First-principles data

When LiI (Fm-3m) is measured, the volume is 27.00 Å³/atom (diffraction). According to LDA, cubic LiI (Fm$\bar{3}$m, cubic) has a volume of 25 Å³ per atom. Experimentally, HgF2 (Fm-3m) has a volume of 14.17 Å³/atom (diffraction). According to optB88-vdW, cubic HgF$_{2}$ has a volume of 15 Å³ per atom.